DFT results

monoclinic AlGa2InSb4 (Pm) by DFT (PBEsol) => lowest optical phonon at the zone centre (negative if imaginary) 40.18 cm⁻¹
tetragonal C7Hf2Nb2Ta3 (I4mm), -2% biaxial strain in the (001) plane by DFT (PBEsol) => volume 10.9 Å³/atom
Ti2TaNbRu4 (P4/mmm) by DFT (PBE) => volume 15.3 Å³/atom
monoclinic O4SiZr (C2), at 4 GPa by PET-OMat-S (machine-learned potential) => volume 14.4 Å³/atom; vs measured: O4SiZr (I41/amd) at ambient pressure: volume 10.95 Å³/atom (diffraction)
6H-Ba3FeO9Ru2 by r2SCAN meta-GGA => net moment 0.66 μB/atom
monoclinic AsCd2PTe6 (Cm), -0.75% uniaxial strain along [010] by PBE+D3(BJ) => lattice constant a 7.029 Å, lattice constant b 12.06 Å, lattice constant c 7.522 Å, density 5.991 g/cm³, mean distance to the nearest neighbour 2.593 Å, shortest distance from Te to its first shell of neighbours 2.455 Å
trigonal HfTe8VZr2 (P3m1) by DFT-LDA => density of states within about 0.4 eV of the Fermi level 0.469 states/eV per atom, spin polarisation near the Fermi level 33.60 %, largest spin moment on one atom 1.514 μB
hexagonal ClCrP (P-6m2), at 6 GPa by rev-vdW-DF2 => density of states within about 0.2 eV of the Fermi level 0.805 states/eV per atom, spin polarisation near the Fermi level 63.78 %, largest spin moment on one atom 3.629 μB
WMoS3Se, sheet by DFT (PBE) (remark: doubtful) => electron affinity 3.80 eV
α-GaPO4 (P3121), +1.5% biaxial strain in the (0001) plane by DFT (PBEsol) => calculated band gap 4.31 eV; vs measured: unstrained GaPO4 (P3121): band gap 7.1 eV
trigonal Mg2N2Sr (P-3m1), -2.4% biaxial strain in the (0001) plane by DFT (PBEsol) => mean electronic relative permittivity 6.211, long-wavelength refractive index (mean over directions) 2.492
trigonal GaIn5P6 (P3m1), -1.5% uniaxial strain along [0001] by HSE06@PBE => calculated band gap 1.14 eV